Calculated properties

Calculations on L10 VIr [P4/mmm] with DFT-LDA yield a mean density of states in a window of roughly ±0.2 eV centred on E$_{F}$ of 1.103 states/eV per atom and an average v$_{F}$ of 4.414 10⁵ m/s.
With DFT (r2SCAN), we obtain for Sc$_{6}$InYN$_{8}$ [#160] a volume per atom of 11.9 Å³/atom.
Calculations on MgAlInSe4 [Imma] with DFT (PBEsol) yield a K$_{0}$ of 61 GPa.
Calculations on Bi$_{2}$O$_{2}$Te [#139] (uniaxial strain ε = +1% along [001]) with DFT (PBEsol) yield a frequency of the lowest Γ-point optical mode (negative values denote imaginary frequencies) of 53.25 1/cm.
With TM, we obtain for AlPt$_{5}$P [#123] a volume per atom of 14.7 Å³/atom.
Calculations on MgSn [#187] with DFT (PBEsol) yield a volume per atom of 23.8 Å³/atom.
Calculations on Hf2InC [R-3m] with DFT-LDA yield a calculated E$_{g}$ of 0.00 eV. When Hf2InC (211 MAX phase, P63/mmc) is measured, the band gap is 0 eV (a metal, no gap).
Calculations on Pb$_{2}$Ge$_{7}$Si$_{3}$ [#156] with optB88-vdW yield a calculated E$_{g}$ of 0.00 eV.
With evGW0@r²SCAN, we obtain for double perovskite Ba2ScTaO6 [Fm-3m] a calculated minimum direct band gap of 5.181 eV. Measurements on Ba2ScTaO6 (Fm-3m) find a band gap of 4.66 eV (powder, diffuse reflectance).
With DFT (PBEsol), we obtain for HfIrRhIn [#119] a K$_{0}$ of 209 GPa.
Calculations on In$_{3}$AlAs$_{3}$Sb [#25] with PET-OMat-S (machine-learned potential) yield a frequency of the lowest Γ-point optical mode (negative values denote imaginary frequencies) of 49.15 1/cm.
Calculations on Rb$_{2}$NbSeCl$_{5}$ [#107] with DFT (r2SCAN) yield a static dielectric constant of 8.3.
With DFT (PBEsol), we obtain for In$_{2}$Al$_{3}$As$_{5}$ [#119] (at p = 3 GPa) a frequency of the lowest Γ-point optical mode (negative values denote imaginary frequencies) of 44.40 1/cm.
Calculations on CaPdSb$_{2}$O$_{6}$ [#146] with MACE-MPA-0 (machine-learned potential) yield a Hill shear modulus of 15.36 GPa, a VRH Young's modulus of 41.51 GPa, a C$_{11}$ of 111.5 GPa, a C$_{12}$ of 71.28 GPa, a C$_{13}$ of 14.86 GPa and a C$_{33}$ of 52.43 GPa.
With MACE-MPA-0 (machine-learned potential), we obtain for monoclinic CaSnN2O8 [C2/m] a volume per atom of 12.0 Å³/atom.
With SOGGA, we obtain for BaSrF2 [R-3m] a K$_{0}$ of 38 GPa.
With MS0, we obtain for In$_{2}$Al$_{4}$AsPSb$_{4}$ [#8] a volume per atom of 28.6 Å³/atom.
With DFT (r2SCAN), we obtain for Pd [#166] a bulk resistivity at room temperature of 18.0 μΩ·cm. Experimentally, Pd (Fm-3m) has a resistivity of 10.8 μΩ cm (bulk value).
Calculations on Mg$_{4}$ZrAg [#123] with DFT (PBEsol) yield a K$_{0}$ of 56 GPa.
Calculations on GeS$_{2}$ [#43] with PBE0 yield a calculated minimum direct band gap of 4.400 eV.
With DFT-LDA, we obtain for Ca2AlNbO6 [I4/m] (remark: doubtful: it includes the strain energy of another functional's geometry) a heat of formation of -3.40 eV per atom.
With DFT (PBEsol), we obtain for Sc4S7O [Cm] a m$_{h}$* (harmonic average over directions) of 0.753 mₑ, a Hill shear modulus of 36.00 GPa, a VRH Young's modulus of 94.92 GPa, a highest Gamma-point phonon wavenumber of the calculated cell of 664.2 1/cm, an energy relative to the composition-weighted average of ScO$_{2}$ and ScS$_{2}$ in their C2/m forms of 79.76 meV per atom and a Poisson's ratio from the Hill-averaged bulk and shear moduli of 0.318.
Calculations on Zn$_{6}$SeTe$_{3}$S$_{2}$ [#5] with DFT (PBEsol) yield a mean density of states in a window of roughly ±0.4 eV centred on E$_{F}$ of 0.266 states/eV per atom.
With N12, we obtain for CdGa2S4 [P-42m] a K$_{0}$ of 49 GPa.